Compound	Symmetry	Functional	Remark	Volume [Å³ per atom]	experiment
orthorhombic TeSe	P2₁2₁2₁, orthorhombic	PBEsol	doubtful: this method may have relaxed the cell to another structure than the given one	28.5	-
orthorhombic ScTe₂	Immm, orthorhombic	PET-OMAD-S (machine-learned potential)	-	26.0	-
Sc2Te3	R-3	PBEsol	-	28.9	Sc2Te3 (Fddd): volume 29.41 Å³/atom (298 K, diffraction)
orthorhombic La₅RuSn₂	Pbam, orthorhombic	r2SCAN	-	31.9	-
ReNi4	I4/m	r2SCAN	-	11.2	-
monoclinic Ta₅TiWCo₅	Cm, monoclinic	PBEsol	not the ground state	14.3	-
cubic ordered VCoSi₀.₂₅Ge₀.₇₅	P4̄3m, cubic	SevenNet-l3i5 (machine-learned potential)	-	14.0	-
tetragonal CrMn₂Ni₅	I4/mmm, tetragonal	MEAM (force field)	-	11.4	-
tetragonal CaCu₈As₄	I4/m, tetragonal	SevenNet-0 (machine-learned potential)	-	15.9	-
YAg	R-3m	PBEsol	-	22.9	YAg (Pm-3m): volume 23.70 Å³/atom (diffraction)
monoclinic ordered SrSi₀.₅Ge₀.₅F	Cm, monoclinic	HSE06	-	20.6	-
orthorhombic TiCu₂Ni₃	Imm2, orthorhombic	LDA	-	11.3	-
CuNi5Ag6Al4	Fmm2	PBEsol	-	13.7	-
rhombohedral Li₃WO₃F₃	R3, rhombohedral	LDA	-	9.8	-
monoclinic Pb₂SO₅	C2/m, monoclinic	r2SCAN	-	15.7	volume 15.61 Å³/atom (diffraction)
trigonal In₂AlN₃	P3̄m1, trigonal	PET-OMat-S (machine-learned potential)	-	11.5	-